Formula & Space group & Method & Result & experiment \\
\hline
Cs2TaNbO6 & P4/mmm & RPBE & elastic constant C33 296.8 GPa; elastic constant C44 108.7 GPa; Poisson's ratio (Voigt–Reuss–Hill average) 0.210; longitudinal sound speed in the polycrystalline material 6.371 km/s; S-wave velocity of the polycrystalline material 3.858 km/s; Debye temperature (elastic) 520.6 K & - \\
AlB2-type scandium diboride & - & PBE & mean atomic volume 10.0 Å3/atom & volume = 10.08 Å³/atom (diffraction) \\
SnMoSTe3 & P3m1 & rev-vdW-DF2 & crystallographic density Dx 6.636 g/cm^3; mean distance to the closest neighbouring atom 2.795 Å; lattice constant a 3.561 Å; lattice parameter c 14.35 Å; mean distance between the tin site and the 3 closest atoms 2.588 Å & - \\
RePtSb & F-43m & SevenNet-0 (machine-learned potential) & formation energy from the elements 0.50 eV/atom & - \\